First-principles data

Task: estimate the DFT (PBEsol) result for Cd2ZnHgS4 (space group Pc) (2 + 2 superlattice).
Answer: volume per atom 23.4 Å^3/atom

Q: What does r2SCAN meta-GGA give for DyVO4 (space group I41/amd)?
A: The volume per atom is 13.3 Å^3/atom.
When it is measured, the volume is 13.34 Å³/atom (diffraction).